Simulation summary

| formula | space group | system | theory | result | lab value |
|---|---|---|---|---|---|
| CaCd2AsBi | P3m1, no. 156 | with the lattice vectors of CaMg2AsBi | PW91 | calculated electronic band gap 0.00 eV | - |
| monostrontium ruthenate | I4/mcm, no. 140 | +0.75% equibiaxial strain in (001) | PBEsol | density of states within about 0.2 eV of the Fermi energy 0.579 states/eV per atom; spin polarization around the Fermi energy -18.73 %; largest atomic spin magnetic moment 1.065 μB; E_strain 1.184 meV per atom; direction-averaged in-plane stress σ_ip (positive for tension) 2.237 GPa | SrRuO3 (Pnma): ordered moment 1.4 μB (for Ru, at a low temperature, by neutron diffraction, on a powder) |
| MnFePdNi5 | P4/mmm, no. 123 | -1.6% equibiaxial strain in (100) | PBEsol | volume per atom 11.2 Å³ per atom | - |
| NbFe6Si6 | P6/mmm | on the lattice of NbFe6Ge6 | PBEsol | density of states within about 0.4 eV of the Fermi energy 0.914 states/eV per atom; spin polarization around the Fermi energy -41.08 %; largest atomic spin magnetic moment 1.342 μB | - |